DFT results

| crystal | symmetry | system | expt. | method | result |
|---|---|---|---|---|---|
| Na2TeI6 | #12 | - | - | r2SCAN+rVV10 | enthalpy of formation -0.73 eV atom⁻¹ |
| TaO2 | #14 | - | - | r2SCAN, on the structure from r2SCAN | high-frequency dielectric constant calculated with r2SCAN 10.38 |
| LiOH | P4/nmm | - | density 1430 kg/m³, cohesive energy 1111.1 kJ/mol (298 K) | r2SCAN | density ρ 1.51 g/cc; ΔE vs. competing phases -74 meV per atom; cohesive energy per atom 3.89 eV atom⁻¹ |
| MnSb2 | #24 | - | - | r2SCAN+rVV10 | current spin polarization along the optimal direction 0.0 %; max. AM spin splitting 0.00 eV; mean altermagnetic spin-splitting energy ⟨ΔE⟩ 0.000 eV; energy gain of the most stable altermagnetic configuration over the lowest non-altermagnetic one -6.6 meV per magnetic atom |
| NiHf2N | #63 | - | - | r2SCAN | total magnetic moment per atom 0.00 μB/atom |
| Ba2C2O | P-3m1 | - | - | PBE | enthalpy of formation -0.86 eV atom⁻¹ |
| BOF | Pmn21 | - | - | r2SCAN+D4 | calculated difference between the minimum direct gap and the fundamental band gap of the freestanding monolayer 0.00 eV; single-layer E_vac − E_VBM (E_vac − EF for a metal) 10.78 eV; ΔE_vac across an isolated layer 0.00 eV; calculated bulk-to-monolayer band-gap widening 0.09 eV; net sheet magnetisation of a free-standing layer 0 μB per nm² |
| SnSb2Te4 | R-3m | - | - | HSE06 | calculated smallest direct gap 0.46 eV |
| Co4LaB4 | #86 | - | - | PBE | G 110.5 GPa; modulus of elasticity in tension 281 GPa |
| Mo2FeO6 | #136 | - | - | r2SCAN+U | calculated bandgap 0.39 eV |
| C15 Rh2Eu | - | - | volume 17.73 Å³/atom (diffraction) | r2SCAN | atomic volume 18.2 A^3/atom |
| LuBr3 | #167 | - | LuBr3 (rhombohedral, R-3): density 5.17 g/cm³ | r2SCAN+rVV10 | density ρ 5.59 g/cc; ΔE vs. competing phases 45 meV per atom; cohesive energy per atom 4.25 eV atom⁻¹ |
| Bi2PtRh3Sb2 | #6 | non-spin-polarized | - | r2SCAN | bulk modulus K 132 GPa |
| Rh5CeAs3 | #63 | - | - | PBE | density ρ 9.32 g/cc; ΔE vs. competing phases 105 meV per atom; cohesive energy per atom 5.26 eV atom⁻¹; density of states at the Fermi energy 1.01 per eV per atom |
| pyrochlore Mn2Sb2O7 | - | - | - | r2SCAN | density ρ 5.91 g/cc; ΔE vs. competing phases 83 meV per atom; cohesive energy per atom 4.54 eV atom⁻¹ |
| Ba3WO9B2 | #160 | - | - | r2SCAN | density ρ 6.13 g/cc; ΔE vs. competing phases 69 meV per atom; cohesive energy per atom 6.33 eV atom⁻¹ |
| ZrOCN2 | #44 | - | - | rev-vdW-DF2 | calculated difference between the minimum direct gap and the fundamental band gap of the freestanding monolayer 0.46 eV; single-layer E_vac − E_VBM (E_vac − EF for a metal) 6.88 eV; ΔE_vac across an isolated layer 1.02 eV; calculated bulk-to-monolayer band-gap widening 0.08 eV; net sheet magnetisation of a free-standing layer 0 μB per nm² |
| AlO2H | #160 | - | AlO2H (Pnma): volume 7.37 Å³/atom (diffraction) | HSE06+D3 | atomic volume 7.7 A^3/atom |
| WCr2AlO8 | #44 | - | - | PBE+U | total magnetic moment per atom 0.42 μB/atom |
| Bi2Ge2PoTe4 | P3m1 | - | - | vdW-DF-cx | atomic volume 30.7 A^3/atom |
| CdFeF4 | I41/amd | - | - | r2SCAN | enthalpy of formation -2.37 eV atom⁻¹ |
| W2Cs3Cl9 | #160 | - | W2Cs3Cl9 (P63/mmc): volume 28.83 Å³/atom (diffraction) | PBE | atomic volume 31.6 A^3/atom |
| V4CaSr3O12 | #139 | double counting: following, kelvin: 600 | - | PBEsol+DMFT at 600 K | magnetic-ion contribution to the states at the poorer edge of the DMFT gap (0 if there is no gap or a wide band sets it) 0.0 % |
| EuCo2As2 | I4/mmm | - | saturation moment per atom 1.408 μB (body-centered tetragonal ThCr2Si2 type, 2 K, high-field magnetization) | PBE | maximum local moment m_max 6.71 μB; net magnetization 1.14 T; Fermi-level spin polarization magnitude 27 %; min(E_non-FM) − EFM 2 meV per magnetic atom |